[DFT (PBE)] Li2ZnVO4 (space group P-6m2) (remark: doubtful): density of states within about 0.2 eV of the Fermi level = 0.083 states/eV per atom
[DFT (LDA)] 2H-WSe2, +2.4% biaxial strain in the (0001) plane, other dimensions held: energy relative to the unstrained cell = 16.67 meV/atom, mean in-plane stress, positive in tension = 5.465 GPa
[DFT (PBE)] KLiNb2O6 (space group R3m), -0.8% biaxial strain in the (0001) plane: mean electron mass = 1.80 m_e
[PET-OMAD-S (machine-learned potential)] NbWV2Ge8 (space group Pmmm): energy of formation = -0.20 eV/atom
[GFN1-xTB (tight binding)] AlB3N2P2 (space group P-6m2) (remark: without LO-TO splitting): top optical phonon = 939 cm-1
[DFT (PBE)] KSnAs (space group P63mc): theoretical smallest direct gap = 0.505 eV
[HSEsol] InGaO3 (space group R32), on the lattice of InAlO3: theoretical smallest direct gap = 3.865 eV; vs observed: unstrained InGaO3 (β-Ga2O3 type, C2/m): band gap 3.3 eV (approximate)
[DFT (LDA)] Hf2ZrCN2 (space group P3m1): density of states within about 0.2 eV of the Fermi level = 0.282 states/eV per atom
[DFT (r2SCAN)] MgCdSnGeO6 (space group R3), +1.5% biaxial strain in the (0001) plane: mean electron mass = 0.25 m_e
[HSE06@PBE] InGaN2 (space group Pmc21), -0.75% uniaxial strain along [010]: theoretical smallest direct gap = 1.607 eV; vs observed: In0.5Ga0.5N (alloy, wurtzite, P63mc): band gap 1.75 eV (film, 295 K, optical absorption)
[DFT (LDA)] Nb2O5 (space group Pmmn): theoretical smallest direct gap = 2.531 eV; vs observed: Nb2O5 (orthorhombic T-phase, Pbam): band gap 3.42 eV (powder, UV-vis spectroscopy)
[PBE+D3(BJ)] ordered Bi2S1.5Te1.5 (space group R3m), -1% uniaxial strain along [1-100] (remark: doubtful): mean electron mass = 0.22 m_e
[MACE-MPA-0 (machine-learned potential)] SiO2 (space group Pccn): volume = 14.0 Å³/atom; vs observed: SiO2 (P3221): volume 12.58 Å³/atom (298 K, diffraction)
[PET-OMAD-S (machine-learned potential)] TiSi (space group Cmmm), +1.5% biaxial strain in the (001) plane (remark: without LO-TO splitting): top optical phonon = 364 cm-1
[DFT (LDA)] rutile-type ZrO2: lowest optical phonon at the zone centre (negative if imaginary) = 106.3 cm⁻¹, mean electronic relative permittivity = 5.147, long-wavelength refractive index (mean over directions) = 2.269, birefringence (extraordinary less ordinary index) = 0.138; vs observed: ZrO2 (baddeleyite, P21/c): size of the birefringence 0.07 (greatest minus least index); ZrO2 (phase not stated): electronic permittivity 4.8 (from refractive index squared), refractive index 2.2 (at 633 nm)
[SevenNet-l3i5 (machine-learned potential)] Al2O3 (space group P-4m2): energy of formation = -2.37 eV/atom; vs observed: Al2O3 (phase not stated): formation enthalpy -1678.2 kJ/mol (298 K)
[DFT (PBE)] MgZnO2 (space group R3m), +2% biaxial strain in the (0001) plane: volume = 12.6 Å³/atom
[PBE+U] Eu3Sm2Sn3 (space group P63/mcm): energy of formation = -0.63 eV/atom
[DFT (PBEsol)] InGaSSe, two-dimensional structure, +0.75% biaxial strain in its plane: electron affinity = 4.54 eV
[DFT (PBE)] BaPd2 (space group Fd-3m), on the lattice of CaPd2: density of states within about 0.2 eV of the Fermi level = 0.173 states/eV per atom
[PET-OMat-S+D3(BJ) (machine-learned potential)] Sb2O2ClBr, two-dimensional structure, +4.8% uniaxial strain in its plane, at right angles to a shortest lattice vector, other dimensions held: energy relative to the unstrained cell = 5.896 meV/atom, uniaxial stress, positive in tension = 1.407 N/m
[HSE06@PBE] ordered Ge0.25Si0.75O2 (space group C2/m), +2% biaxial strain in the (100) plane: theoretical band gap = 5.51 eV
[DFT (PBE)] LaFe10Ga3C (space group Fmm2): largest spin moment on one atom = 2.550 μB
[DFT (PBE)] HfCo2Cu (space group P3m1), on the lattice of TiCo2Cu: density of states within about 0.2 eV of the Fermi level = 0.737 states/eV per atom, mean Fermi velocity = 3.210 10⁵ m/s, spin polarisation near the Fermi level = -35.60 %, largest spin moment on one atom = 1.621 μB